In the lab, ZrB2 (P6/mmm) shows a = 3.17, c = 3.53 Å and a density of 6.1 g/cm³ (pore-free). At the PBEsol level, AlB2-type zirconium diboride in P6/mmm, hexagonal shows a lattice parameter a of 3.155 Å, a lattice parameter c of 3.511 Å, a density of 6.191 g/cm3, a ⟨d$_{NN}$⟩ of 2.058 Å and an average bond length from Zr to its 12 closest atoms of 2.530 Å.
Experimentally, SiC (F-43m) at ambient pressure has a volume of 10.35 Å³/atom (diffraction). According to GFN1-xTB (tight binding), 3C-silicon carbide (at 9 gigapascals) has an average volume per atom of 10.8 Å3/atom.
At the RPBE level, trigonal TaMoCO in P3m1, trigonal (lattice parameters set to TaMoCN values) shows a calculated band-gap energy of 0.00 eV.
According to PBEsol, tetragonal TiRuAgCu in I-4m2, tetragonal has a ρλ figure of merit for basal-plane transport of 33.45 10⁻¹⁶ Ω m², a ρλ along the c-axis of 20.05 10⁻¹⁶ Ω m² and a Poisson's ratio from the Hill-averaged bulk and shear moduli of 0.356.
At the PBEsol level, tetragonal B$_{2}$AsSb in P-4m2, tetragonal shows a lowest optical phonon frequency at Γ (imaginary shown as negative) of 153.3 cm⁻¹.
At the PBEsol level, trigonal AuAg$_{2}$Sn in P3m1, trigonal shows a mean density of states in a window of roughly ±0.2 eV centred on E$_{F}$ of 0.283 states/eV per atom, an elastic stiffness constant C$_{11}$ of 114.2 GPa, an elastic stiffness constant C$_{12}$ of 91.51 GPa, an elastic stiffness constant C$_{13}$ of 82.84 GPa, an elastic stiffness constant C$_{33}$ of 147.3 GPa and an elastic stiffness constant C$_{44}$ of -0.90 GPa.
According to WC, cubic aluminum phosphide (+1.6% (110) biaxial strain, out-of-plane dimension fixed) has an E(ε) − E(0) of 6.511 meV/atom and an average of the two in-plane principal stresses (tension taken as positive) of 3.155 GPa.
At the PBEsol level, tetragonal TaRhCo$_{2}$ in P4/mmm, tetragonal shows an average volume per atom of 12.5 Å3/atom.
According to LDA, tetragonal TaSiC$_{2}$ in P-4m2, tetragonal has a mean density of states in a window of roughly ±0.2 eV centred on E$_{F}$ of 0.527 states/eV per atom and a Fermi-surface average of v$_{F}$ of 3.958 10⁵ m/s.
According to LDA, MoWC2 in R-3m has a mean density of states in a window of roughly ±0.2 eV centred on E$_{F}$ of 0.579 states/eV per atom and a Fermi-surface average of v$_{F}$ of 6.114 10⁵ m/s.
According to PBEsol, trigonal MoVC in P3m1, trigonal has a density of 7.700 g/cm3, a ⟨d$_{NN}$⟩ of 2.038 Å, a lattice parameter a of 2.955 Å, a lattice parameter c of 4.533 Å and a ⟨d$_{NN}$⟩ (Mo site, 3-fold coordination) of 2.094 Å.
According to MACE-MPA-0 (machine-learned potential), tetragonal HfTaC$_{2}$ in P4/mmm, tetragonal has an average volume per atom of 11.8 Å3/atom.
In the lab, PdCu (Pm-3m) shows a volume of 13.34 Å³/atom (diffraction). At the PET-OMAD-S (machine-learned potential) level, β-PdCu shows an average volume per atom of 13.0 Å3/atom.
At the PBEsol level, hcp zinc in P6$_{3}$/mmc, hexagonal shows a ρλ along the c-axis of 8.278 10⁻¹⁶ Ω m².
According to LDA, tetragonal ordered Cd$_{0.5}$Zn$_{0.5}$Se in P-4m2, tetragonal has a hole effective mass (harmonic mean over directions) of 0.152 m_e.
In the lab, SiO2 (amorphous) shows an electron mass of 0.5 m_e (film, tunnelling effective mass, thermally grown thin oxide, Fowler-Nordheim tunnelling). According to PBEsol, rutile-type silica (-2.4% [110] uniaxial strain) has a conduction-band effective mass of 0.44 m_e.